Crystal, Symmetry, Case, Theory, net spin moment [Bohr magnetons per atom], experiment
Cd2VO4 (cadmium vanadium oxide), C2/m, -, optB86b-vdW+U, 0.14, -
KErTe2, R-3m, -, PBEsol+SOC, 0.66, -
MnGa, P213, at 5 GPa, HSE, 1.77, -
full-Heusler Ni2MnSb, -, -, MS2, 1.02, saturation moment per atom = 0.8175 μB (low-temperature magnetization)
MnZrF6 (manganese zirconium fluoride), Fm-3m, at the lattice parameters of MnTiF6, TPSS, 0.62, -
Cd2MnICl5, Cm, -, rVV10, 0.56, -
HfVI6, C2/m, -0.75% biaxial strain in the (0001) plane, rVV10, 0.00, -
KOsF6 (potassium osmium fluoride), R-3, -, MS0, 0.38, -
Co4Al3Ge (cobalt aluminum germanide), P4/mmm, -, optB86b-vdW, 0.16, -
CrAsS4, C2/m, -, r²SCAN, 0.44, -
intermetallic CoPdNi2, R3m, -, rMS-RPBEl, 0.91, -
MnCaSi2O6, R-3, -2% [11-20] uniaxial strain, GGA-PBEsol, 0.50, -